Simulation summary

formula  space group  case  method  remark  result  experiment
Al₂In₄P₂As₃Sb  P1  -  r2SCAN+D4  -  volume per atom 26.2 Å³ per atom  -
zinc-blende CdTe  F-43m  (110) surface, 9.3 Å film  HSE06  -  calculated smallest valence-to-conduction band gap at the same k-point 2.122 eV  bulk CdTe (F-43m): band gap 1.5 eV (single crystal, 300 K, photoacoustic absorption edge)
W₂S₃Se  Pm  two-dimensional structure, 2 layers  HSE06@PBE  doubtful  IP 4.96 eV  -
Ga3P2N  Cmc21  -  PBEsol  -  polycrystalline transverse sound velocity 3.662 km s⁻¹; Debye temperature from elastic constants 474.1 K  -
WMo₂Si₆  Immm  -  PW91  -  D(E) averaged from about 0.2 eV below to about 0.2 eV above EF 0.082 states/eV per atom  -
MgCo₃O₄  C2/m  -  PET-OMat-S (machine-learned potential)  not the ground state  bulk modulus B 153 GPa  -
WMoS₂Se₂  Pm  two-dimensional structure, 1 layer  PET-OMAD-S+D3(BJ) (machine-learned potential)  -  cleaving energy 0.87 J m⁻²  -
W₆CoIr  Pm-3  -  LDA  -  magnetic moment per atom 0.11 μB per atom  -
InGaP₂  P3m1  -  HSE06  -  calculated band gap Eg 1.45 eV  InGaP2 (phase not stated): band gap 1.86 eV (lattice-matched to GaAs; varies with ordering)
L11 NiCu  -  -  LDA  -  D(E) averaged from about 0.4 eV below to about 0.4 eV above EF 1.134 states/eV per atom  -
Hf₂ZrS₆  C2/m  two-dimensional structure, 2 layers  RPBE  -  IP 6.19 eV  -
(11-20)-oriented InAlO₃ surface  R3c  7.8 Å film  PBE+D3  doubtful: it includes the strain energy of another functional's geometry  surface formation energy 1.49 J m⁻²  -
(010)-oriented RbAuI₃ surface  C2/m  11.8 Å film  optB88-vdW  -  E_vac − E_CBM 5.41 eV  -
TaW  Cmmm  -  PBE  -  ΔEf -0.05 eV atom⁻¹  -
(001)-oriented rock-salt stannous telluride surface  -  9.4 Å film  SCAN  -  IP 4.04 eV  -
ZrHfSe₄  I-4m2  -  HSE06  doubtful: the step to a band edge, which was taken from another method's bands, may not hold here  calculated band gap Eg 0.48 eV  -
berndtite (stannic sulfide)  P-3m1  -  PBE+D3(BJ)  -  lattice parameter along the a axis 3.667 Å; lattice parameter c 5.800 Å; mass per unit volume 4.495 g/cm³; average nearest-neighbor distance 2.582 Å; mean separation ⟨d⟩ between sulfur and its 3 closest neighbors 2.582 Å  a = 3.62, c = 5.85 Å (CdI2 type), density 4.5 g/cm³ (berndtite, synthetic)
HfZrTi₂N₄  R-3m  -  PBE  -  D(E) averaged from about 0.4 eV below to about 0.4 eV above EF 0.395 states/eV per atom  -
MoSeTe  P6₃mc  two-dimensional structure, 1 layer  LDA  -  cleaving energy 0.26 J m⁻²  -
(11-20)-oriented rhombohedral BiAlO₃ surface  -  5.4 Å film  r²SCAN  -  calculated smallest valence-to-conduction band gap at the same k-point 3.028 eV  -
MoVS₄  P-6m2  P_S (next to 3 Mo), 1 in 16  LDA  -  D(E) averaged from about 0.4 eV below to about 0.4 eV above EF 0.474 states/eV per atom; spin polarisation in the vicinity of the Fermi level -9.66 %; cell spin magnetic moment 1.844 Bohr magnetons; largest atomic spin magnetic moment 0.471 Bohr magnetons  -
In2GaAl2As5  R3m  (11-20) surface, 8.3 Å film  PBEsol  -  E_vac − E_CBM 4.08 eV  -
CdI2-type platinum(IV) selenide  -  P_Se, 1 in 18  PBE+D3(BJ)  doubtful  D(E) averaged from about 0.4 eV below to about 0.4 eV above EF 0.252 states/eV per atom  -
Ca2TiMn2O8  C2/m  -  HSE06  -  largest atomic spin magnetic moment 2.581 Bohr magnetons  -
Pt₃Au₂Cu  -  thin film exposing the (100) face, about 9 Å thick (on the ordered crystal's own axes), with Ni for the outermost Au  revPBE  -  workfunction 4.43 eV  -
(001)-oriented SnGe₂O₆ surface  C2/c  7.9 Å film  LAK  doubtful: it includes the strain energy of another functional's geometry  surface formation energy 1.49 J m⁻²  -
(11-20)-oriented In₃AsSb₂ surface  P3m1  6.8 Å film  LDA  -  IP 4.82 eV  -
AlBN₂  -  thin film exposing the (11-20) face, about 7 Å thick ({110} on the underlying cubic axes)  HSE03  -  calculated band gap Eg 3.03 eV  -
B2 caesium chloride  -  -  PBEsol  -  volume per atom 33.7 Å³ per atom  volume 34.84 Å³/atom (diffraction)
CdSn5O6  Pm  N substituting for O (site 3 of 6), 16.7% N  PBE+D3(BJ)  -  D(E) averaged from about 0.4 eV below to about 0.4 eV above EF 0.172 states/eV per atom  -
(11-20)-oriented Al₅P₄As surface  R3m  5.9 Å film  PBE  -  IP 5.50 eV  -
Cd₂SeTe  P3m1  -  PBE+D3(BJ)  -  calculated band gap Eg 0.20 eV  -